Calculations on intermetallic Sr$_2$In$_2$AlPb (P3m1) with LDA yield a calculated band gap E$_g$ of 0.00 eV.
Calculations on MgPbSSe (P3m1) (at 2 GPa) with PBE yield a length of lattice vector a of 4.212 angstrom, a unit cell dimension c of 23.08 angstrom, a calculated density of 4.812 g/cm^3, an average nearest-neighbor distance of 2.602 angstrom and a mean distance d$_{avg}$ of the 4 nearest atoms from the Mg site of 2.546 angstrom.
With SevenNet-0 (machine-learned potential), we obtain for SrCeO3 (P3m1) (-4.5% biaxial strain in the (0001) plane) an E$_{strain}$ of 48.62 meV atom⁻¹ and a mean in-plane normal stress in the tension-positive convention of -11.70 GPa.
With CHGNet 0.3.0 (machine-learned potential), we obtain for cubic perovskite AlYO$_3$ a volume per atom of 10.2 Å³/atom. As measured, AlYO3 (P63/mmc) has a volume of 12.34 Å³/atom (diffraction).
Calculations on BiAlO$_3$ (bismuth aluminum oxide) (R3m) (-1.2% biaxial strain in the (0001) plane) with LDA yield a calculated E$_g$ (direct) of 2.895 eV.
Calculations on a two-dimensional (2D) nanosheet of CuO (copper oxide) (+2.4% uniaxial strain in its plane, at right angles to a shortest lattice vector, other dimensions held) with PBEsol yield a calculated band gap E$_g$ of 0.00 eV.
Calculations on a two-dimensional (2D) nanosheet of HfSSe with PW91 (remark: doubtful) yield an electron affinity (EA) of 5.11 eV.
With r²SCAN, we obtain for SnSi4 (R3m) (+1.5% biaxial strain in the (0001) plane) a calculated band gap E$_g$ of 0.38 eV.
With RPBE, we obtain for Mg$_4$STe$_3$ (P$\bar{4}$m2) an electron effective mass of 0.24 m_e.
Calculations on KRbCd$_2$F$_6$ (potassium rubidium cadmium fluoride) (Fm$\bar{3}$m) with HSE06 yield a calculated band gap E$_g$ of 5.10 eV.
With PBEsol, we obtain for Y$_3$Sc$_2$InN$_6$ (yttrium scandium indium nitride) (P3m1) (remark: doubtful: it includes the strain energy of another functional's geometry) an E$_{form}$ of -1.55 eV atom⁻¹.
Calculations on BiSbSe3 (R3m) with MACE-MPA-0 (machine-learned potential) (remark: doubtful: it relaxed to a cell whose proportions differ from the given one's by over 8%) yield a volume per atom of 26.8 Å³/atom.
Calculations on Y$_2$TiO$_5$ (yttrium titanium oxide) (Cmcm) with PBEsol (remark: doubtful) yield an electron effective mass of 4.47 m_e.
Calculations on tetragonal WO$_3$ (P4/nmm) with PET-MAD-S 1.6 (machine-learned potential) yield a compression modulus of 147 GPa. Measurements on WO3 (P21/c) find a bulk modulus of 27 GPa.
With PBEsol, we obtain for SnK$_2$GeCl$_6$ (P4/mmm) a calculated density of 2.641 g/cm^3, an average nearest-neighbor distance of 2.824 angstrom, a length of lattice vector a of 5.331 angstrom, a unit cell dimension c of 10.67 angstrom and a mean distance d$_{avg}$ of the 12 nearest atoms from the K site of 3.773 angstrom.
Calculations on Sc$_4$InN$_5$ (scandium indium nitride) (C2/m) (+2% biaxial strain in the (001) plane) with PBEsol yield a hole effective mass (harmonic mean over directions) of 0.544 m_e, an E$_{strain}$ of 11.27 meV atom⁻¹ and a mean in-plane normal stress in the tension-positive convention of 7.743 GPa.
Calculations on CsCdBr$_3$ (cesium cadmium bromide) (Pm$\bar{3}$m) (on the lattice of CsPbBr3) with r²SCAN yield a G$_H$ of 6.76 GPa, a Young's modulus (Voigt–Reuss–Hill average) of 16.13 GPa, a C11 of 15.13 GPa, a C12 of 5.57 GPa and a C44 of 8.53 GPa. When unstrained CsCdBr3 (P63/mmc) is measured, the shear modulus is 4.5 GPa (single crystal, G44=G55, approximate).
Calculations on CdY$_4$As$_4$S (R3m) (-1% uniaxial strain along [0001]) with PBE yield an electron effective mass of 0.35 m_e.
With HSE06, we obtain for TaVO$_5$ (tantalum vanadium oxide) (Pm) a calculated E$_g$ (direct) of 2.417 eV.
With PBE, we obtain for tetragonal PbTiO3 (P4mm) (at 16 GPa) a calculated band gap E$_g$ of 1.56 eV.
Calculations on hexagonal LaCl$_3$ (-2.4% biaxial strain in the (0001) plane) with PBEsol (remark: without LO-TO splitting) yield a maximum zone-center phonon frequency (no LO-TO splitting) of 260 cm^-1. When unstrained LaCl3 (P63/m) is measured, the highest zone-centre phonon is 217 cm⁻¹ (Raman scattering).
Calculations on PbSnO$_2$ (lead tin oxide) (P4mm) with rVV10 (remark: without LO-TO splitting) yield a maximum zone-center phonon frequency (no LO-TO splitting) of 413 cm^-1.
Calculations on ZnRuAs2 (R3m) with MACE-MPA-0 (machine-learned potential) yield a compression modulus of 64 GPa.
With MACE-MPA-0 (machine-learned potential), we obtain for InScAl$_2$O$_6$ (indium scandium aluminum oxide) (I$\bar{4}$2m) an E$_{form}$ of -2.73 eV atom⁻¹.